{"compound": "BiAuTeSe", "space_group": "R3m, No. 160", "method": "DFT-r2SCAN", "enthalpy of formation [eV/atom]": -0.10}
{"compound": "NaNbO3", "space_group": "R3c", "system": "+1.6% biaxial strain in the (0001) plane", "method": "PET-OMat-S (machine-learned potential)", "volume per atom [Å³/atom]": 12.9, "measured": "unstrained NaNbO3 (R3c): volume = 11.93 Å³/atom (84 K, diffraction)"}
{"compound": "Ni4GeSi3", "space_group": "P21/m, No. 11", "method": "TPSS", "N(E) within ~0.4 eV of EF [states/eV per atom]": 0.283}
{"compound": "ZrO2", "space_group": "Pca21, No. 29", "method": "DFT-PBEsol", "remark": "doubtful: it includes the strain energy of another functional's geometry", "enthalpy of formation [eV/atom]": -3.53, "measured": "ZrO2 (phase not stated): formation enthalpy = -1080 kJ/mol, or -3.73 eV/atom (298 K)"}
{"compound": "CuAu-ordered InGaSb2", "space_group": "P-4m2", "system": "+5.4% shear strain between [110] and [001]", "method": "DFT-PBEsol", "lowest q = 0 optical phonon frequency ν_opt (minus sign if imaginary) [1/cm]": 41.01}
{"compound": "MoTiHfS6", "system": "isolated sheet", "method": "DFT-r2SCAN", "magnetic moment [μB/atom]": 0.22}
{"compound": "Mo2Nb", "space_group": "P-3m1, No. 164", "system": "strained +3% in shear between [1-100] and [0001]", "method": "DFT-PBE", "N(E) within ~0.2 eV of EF [states/eV per atom]": 0.559, "total energy per atom referenced to zero strain [meV per atom]": 5.168, "shear component of the stress tensor [GPa]": 3.380}
{"compound": "NbLiS3", "space_group": "R-3, No. 148", "system": "+0.75% axial strain in the [1-100] direction", "method": "DFT-PBEsol", "volume per atom [Å³/atom]": 19.0}